First-principles data

According to r2SCAN+U, Li5CoO4 (space group Aea2) has a K_0 of 87 GPa. According to DFT (PBEsol), BeCo7Si3 (space group No. 160) has a K_0 of 243 GPa. According to DFT (r2SCAN), Mn5Pd3 (space group Cmmm) has a K_0 of 123 GPa. At the DFT (r2SCAN) level, Ti2Hf2ScAuBa6O18 (space group No. 71) shows a K_0 of 158 GPa. At the DFT (r2SCAN) level, Ni3MnSi8 (space group No. 221) shows a K_0 of 158 GPa. At the r2SCAN+U level, Ru2MnO6 (space group No. 162) shows a K_0 of 114 GPa. At the DFT (r2SCAN) level, Cu3Pd3Ni2 (space group No. 99) shows a K_0 of 181 GPa. According to DFT (r2SCAN), Gd4NaH3Br8 (space group No. 6) has a K_0 of 21 GPa. According to DFT (r2SCAN), Ti3Zn2O8 (space group No. 4) has a K_0 of 36 GPa. At the r2SCAN+U level, MnCu3O4 (space group No. 9) shows a K_0 of 173 GPa. At the r2SCAN+rVV10 level, AgSbSe (space group No. 164) shows a K_0 of 45 GPa. At the DFT (r2SCAN) level, VN (space group P63/mmc) shows a K_0 of 348 GPa. In experiments on VN (Fm-3m), the bulk modulus is 267.7 GPa (film, from elastic constants measured by line-focus acoustic microscopy).